- ZnIn3AsTe4 in P1, No. 1, ordered P1 structure with 44% unlike-atom pairs: r²SCAN electron effective mass 0.10 electron masses
- Mn2CrSnS6 in R3: HSE density of states within about 0.2 eV of the Fermi level 0.200 states/eV per atom, spin polarisation near the Fermi level 100 %, largest spin moment on one atom 4.341 μB
- tantalum diselenide (TaSe2) in R-3m, No. 166, uniaxial [1-100] strain of +2.4%: HSEsol computed band gap 0.00 eV; vs lab value: unstrained TaSe2 (2H, P63/mmc): band gap = 0 eV (a metal, no gap)
- CrWN2 in Cm, No. 8, (001)-plane biaxial strain: -0.75%: GGA-PBEsol longest distance from N to its first shell of neighbours 2.123 Å, strain normal to the (001) plane 0.485 %
- gold (Au) in I4/mmm, No. 139: GGA-PBEsol volume 17.1 Å³ per atom; vs lab value: Au (Fm-3m): volume = 16.96 Å³/atom (diffraction)
- Ti3Sn in Pm-3m, No. 221, (110)-plane biaxial strain: +1.2%: MS-B86bl density of states within about 0.2 eV of the Fermi level 1.309 states/eV per atom, mean Fermi velocity 1.813 10⁵ m/s, energy relative to the unstrained cell 3.296 meV/atom, mean in-plane stress, positive in tension 2.765 GPa
- YLu2TaO7 in Cmcm, +0.75% biaxial strain in the (001) plane: HSE computed smallest direct gap 5.028 eV, energy relative to the unstrained cell 1.316 meV/atom, mean in-plane stress, positive in tension 2.263 GPa
- MoNi2 in P6/mmm: r²SCAN lattice constant a 4.069 Å, lattice constant c 2.513 Å, density 9.832 g/cm³, mean distance to the nearest neighbour 2.404 Å
- Zr2TiPd2Ni2As4 in Pm: DFT-LDA (remark: doubtful: it includes the strain energy of another functional's geometry) formation energy -0.84 eV per atom
- C12H6N2O2S2 in P21/c, No. 14: r2SCAN+D3(BJ) lattice constant a 8.196 Å, lattice constant b 4.698 Å, lattice constant c 15.44 Å, density 1.690 g/cm³, mean distance to the nearest neighbour 1.225 Å, β of the conventional cell 114.9 °; vs lab value: a = 8.236 Å (single crystal, 171 K, single-crystal X-ray diffraction, on the paper's own axes)
- Hf2VCr2N5 in R3m, No. 160: GGA-PBEsol (remark: doubtful) volume 9.6 Å³ per atom
- CaIn2SiO6 in Cc, No. 9: EV93 electron effective mass 0.39 electron masses
- PtTeSe4 in C2/m, No. 12: rVV10 lattice constant a 11.91 Å, lattice constant b 3.886 Å, lattice constant c 6.796 Å, density 6.881 g/cm³, mean distance to the nearest neighbour 2.631 Å, β of the conventional cell 101.6 °
- CoCu2 in P-3m1, -3% biaxial strain in the (0001) plane: PBEsol+SOC density of states within about 0.2 eV of the Fermi level 0.753 states/eV per atom, largest spin moment on one atom 1.406 μB, largest orbital moment on one atom, in size 0.052 μB
- Hf3Nb3Pt2 in Pmm2: PBEsol+DMFT largest lasting moment of a d shell in the paramagnet 0.127 μB, largest instantaneous moment of a d shell 1.747 μB, mass enhancement of the quasiparticles 1.070
- Mg2V3O8 in C2/m, +3% biaxial strain in the (001) plane: HSE largest spin moment on one atom 0.988 μB, energy relative to the unstrained cell 11.96 meV/atom, mean in-plane stress, positive in tension 6.152 GPa
- In7GaP2As6 in Pmm2, No. 25, (001)-plane biaxial strain: +1%: B3LYP computed band gap 0.71 eV
- BaCaO2 in P4/mmm, No. 123: HSE formation energy -2.58 eV per atom
- MgHgPb2As4 in I-4, No. 82, (001)-plane biaxial strain: +1%: r²SCAN lattice constant a 6.256 Å, lattice constant c 12.22 Å, density 6.519 g/cm³, mean distance to the nearest neighbour 2.660 Å, shortest distance from As to its first shell of neighbours 2.631 Å, longest distance from As to its first shell of neighbours 2.728 Å
- Ti2NbSb in P4/mmm, No. 123: DFT-LDA density of states within about 0.2 eV of the Fermi level 0.821 states/eV per atom, mean Fermi velocity 3.034 10⁵ m/s
- Ba3SrPd4Te4 in C2, No. 5, (010)-plane biaxial strain: +1.5%: mBJ computed smallest direct gap 0.421 eV
- In2Ga3P5 in Cm, No. 8, uniaxial [010] strain of -2.4%: HSE longest distance from P to its first shell of neighbours 2.542 Å, mean transverse strain 0.566 %
- Sr2CuSb in Fm-3m, No. 225: GGA-PBEsol lowest optical phonon at the zone centre (negative if imaginary) 60.51 cm⁻¹
- cadmium aluminate (CdAl2O4) in P-42m, No. 111: TM volume 13.1 Å³ per atom